Experimentally, Si (Fd-3m) at ambient pressure has a volume of 20.02 Å³/atom (diffraction). With GFN1-xTB (tight binding), we obtain for diamond cubic Si in Fd-3m (at 3 GPa) a mean atomic volume of 21 A^3/atom.